{"formula": "cubic NiSi₂ (nickel disilicide)", "sg": "No. 225", "case": "(111)-oriented surface, 15.5 Å film", "xc": "PBE", "calculated electronic band gap [eV]": 0.00}
{"formula": "trigonal PtS₂ (platinum(IV) sulfide)", "sg": "No. 164", "case": "nanosheet, 1 layer", "xc": "HSEsol", "calculated electronic band gap [eV]": 2.69, "experiment": "PtS2 (1T layered, P-3m1): band gap 1.03 eV (few layers, film, 3.8 nm, 77 K, STS)"}
{"formula": "Sn4S5Se3", "case": "sheet", "xc": "HSE06", "calculated electronic band gap [eV]": 1.62}
{"formula": "orthorhombic zinc silicon nitride", "case": "(100)-oriented surface, 13.2 Å film", "xc": "PBE+D3(BJ)", "calculated electronic band gap [eV]": 2.09}
{"formula": "zinc-blende mercuric selenide", "sg": "No. 216", "case": "(110)-oriented surface, 13.1 Å film", "xc": "HSE06", "calculated electronic band gap [eV]": 0.90, "experiment": "bulk HgSe (F-43m): band gap 0.0 eV (zero-gap material)"}
{"formula": "hcp lutecium", "case": "(0001)-oriented surface, 13.4 Å film", "xc": "PBEsol+SOC", "calculated electronic band gap [eV]": 0.00, "experiment": "bulk Lu (P63/mmc): band gap 0 eV (a metal, no gap)"}
{"formula": "SnSi3", "sg": "C2/m", "xc": "PBE0@PBE", "calculated electronic band gap [eV]": 1.46}
{"formula": "4H-SnS2", "sg": "P63mc", "case": "sheet, 4 layers", "xc": "LDA", "calculated electronic band gap [eV]": 1.08, "experiment": "bulk SnS2 (4-layer polytype, P63mc): band gap 2.22 eV (optical absorption)"}
{"formula": "trigonal CdGeI₆", "sg": "No. 149", "case": "nanosheet, 4 layers", "xc": "PBE+D3(BJ)", "calculated electronic band gap [eV]": 0.00}
{"formula": "cubic perovskite CaSnO3", "sg": "Pm-3m", "xc": "PBEsol", "calculated electronic band gap [eV]": 1.67, "experiment": "CaSnO3 (orthorhombic perovskite, Pnma): band gap 4.4 eV"}
{"formula": "trigonal SnSi₅", "sg": "No. 156", "case": "(11-20)-oriented surface, 6.0 Å film, hydrogen-capped", "xc": "r2SCAN", "calculated electronic band gap [eV]": 1.70}
{"formula": "Pd3Ni", "sg": "C2/c", "case": "(001) surface, 6.6 Å film", "xc": "LDA", "calculated electronic band gap [eV]": 0.00}
{"formula": "cubic HfGe₂N₄", "sg": "No. 227", "xc": "vdW-DF-C09", "calculated electronic band gap [eV]": 2.32}
{"formula": "orthorhombic Mg₃Se₂S", "sg": "No. 36", "xc": "GLLB-SC", "calculated electronic band gap [eV]": 5.37}
{"formula": "monoclinic Ge₂STe", "sg": "No. 8", "case": "(010)-oriented surface, 9.9 Å film", "xc": "HSE06@PBE", "calculated electronic band gap [eV]": 0.95}
{"formula": "MgTe", "case": "(10-10) film, about 12 Å thick", "xc": "HSE06@PBE", "calculated electronic band gap [eV]": 3.19}